Calculated properties

According to r2SCAN, KSrCuWO6 (F-43m) has a V/N of 11.9 A^3/atom.

Measurements on CuZn2(AsO4)2 (P-1) find a volume of 12.06 Å³/atom (diffraction). According to r2SCAN, CuZn2(AsO4)2 (P-1) has a V/N of 12.0 A^3/atom.

According to r²SCAN+rVV10, CsLiO (P21/m) has a V/N of 19.1 A^3/atom.

According to r2SCAN, MgMnCoNi (F-43m) has a V/N of 12.6 A^3/atom.

At the r2SCAN level, CaYPdCu (P4/nmm) shows a V/N of 21.7 A^3/atom.

At the r2SCAN level, TiCo2As (Fm-3m) shows a V/N of 12.5 A^3/atom.

When Zn2As2O7 (C2/c) is measured, the volume is 12.13 Å³/atom (240 K, diffraction). At the r²SCAN+rVV10 level, Zn2As2O7 (C2/m) shows a V/N of 11.8 A^3/atom.

According to r2SCAN, CsLuHfO4 (P21/m) has a V/N of 18.9 A^3/atom.

According to r2SCAN, CaRu4B4 (P42/n) has a V/N of 12.3 A^3/atom.

According to optB86b-vdW, BiHgOSF (P4/nmm) has a V/N of 17.6 A^3/atom.

At the r2SCAN level, KLi2NbO4 (Ama2) shows a V/N of 14.1 A^3/atom.

According to HSE06, Cs2TeF6 (Fm-3m) has a V/N of 23.9 A^3/atom.